Task: estimate the r²SCAN result for tetragonal intermetallic MgTi$_{2}$Rh in P4mm (under 6 GPa pressure).
Answer: lattice parameter a 3.025 Å, c 6.869 Å, calculated density 5.889 g/cc, mean distance to the closest neighbouring atom 2.648 Å and average Ti-site bond length (first coordination sphere) 2.904 Å

Q: What does r²SCAN give for trigonal LaPbSbO$_{6}$ in P312 (+1% equibiaxial strain in (11$\bar{2}$0))?
A: The lattice parameter a is 5.498 Å, the c is 5.232 Å, the calculated density is 6.906 g/cc, the mean distance to the closest neighbouring atom is 2.070 Å, the min. Pb–1NN distance is 2.165 Å and the maximum distance from Pb to its first-shell neighbors is 2.181 Å.

Q: What does r²SCAN give for monoclinic lead tin sulfide Pb$_{3}$SnS$_{4}$ in C2/m (-0.75% equibiaxial strain in (001))?
A: The lattice parameter a is 13.81 Å, the b is 4.166 Å, the c is 7.316 Å, the calculated density is 6.964 g/cc, the mean distance to the closest neighbouring atom is 2.933 Å and the min. Pb–1NN distance is 2.956 Å.

Q: What does PBEsol give for wurtz-kesterite Li$_{2}$ZnGeSe$_{4}$?
A: The lattice parameter a is 6.545 Å, the b is 6.845 Å, the c is 10.49 Å, the calculated density is 4.216 g/cc, the mean distance to the closest neighbouring atom is 2.408 Å and the conventional-cell β is 128.4 °.
In the lab, it shows a = 6.551, b = 6.859 Å (single crystal, 296 K, single-crystal X-ray diffraction, on the paper's own axes) and a density of 4.193 g/cm³ (monoclinic, calculated from X-ray cell).